Calculations on Sn₃MoS₈ (space group P6̄m2) with GGA-PBEsol (remark: doubtful: it includes the strain energy of another functional's geometry) yield a formation enthalpy of -0.30 eV per atom.
With HSE, we obtain for ZrVCN (space group P4/mmm) (on the lattice of ZrNbCN) (remark: doubtful) a total magnetic moment per atom of 0.39 μ_B/atom.
Calculations on HfZr2TiSi4 (space group Pmm2) (at 12 GPa) with r2SCAN+rVV10 yield a computed band-gap energy of 0.00 eV.
Calculations on YScTa2O8 (space group Cm) with GGA-PBEsol (remark: doubtful) yield an average electron effective mass of 1.98 m_e.
With GGA-PBE, we obtain for FeCo (space group Pm3̄m) (constrained to the FePd lattice) (remark: doubtful) a density of states N(E) averaged over approximately EF ± 0.2 eV of 0.545 states/eV per atom and a spin polarization near EF of -39.19 %.
With revTPSS, we obtain for Fe5B2Si (space group I4/mcm) a density of states N(E) averaged over approximately EF ± 0.4 eV of 0.741 states/eV per atom, a spin polarization near EF of -38.85 % and a largest on-site spin moment of 2.223 μ_B.
Calculations on InBN₂ (space group R32) with rev-vdW-DF2 yield a lattice constant a of 5.122 angstrom, a c-axis length of 20.39 angstrom, a ρ of 4.958 g/cm^3, an average distance from each atom to its closest neighbor of 1.628 angstrom, a distance from nitrogen to the closest atom in its first coordination shell of 1.419 angstrom and a longest center-to-vertex distance in the N coordination polyhedron of 1.543 angstrom.
Calculations on tetragonal PbTiO₃ (ε_[110] = +0.8%, uniaxial) with GGA-PBEsol yield a computed minimum direct energy gap of 2.072 eV.
With GGA-PBEsol, we obtain for Ta₃PdSi₄ (space group Pm) a formation enthalpy of -0.37 eV per atom.
Calculations on CrMoN₂ (space group P3̄m1) (P3̄m1 site ordering, fraction of unlike pairs = 25%) with GGA-PBEsol (remark: doubtful: the cells may differ in a second way, such as a distortion that only some of them made, so their differences needn't come from the stated change) yield a volume per atom of 8.9 Å³ per atom.
Experiment gives unstrained WN (P-6m2) a volume of 10.23 Å³/atom (diffraction). Calculations on WN (space group P6₃mc) (-2.4% isotropic strain within the (101̄0) plane) with GGA-PBEsol yield a volume per atom of 11.4 Å³ per atom.
Calculations on Sr₂ZrHfO₆ (space group Pmm2) with GGA-PBEsol yield a volume per atom of 14.0 Å³ per atom.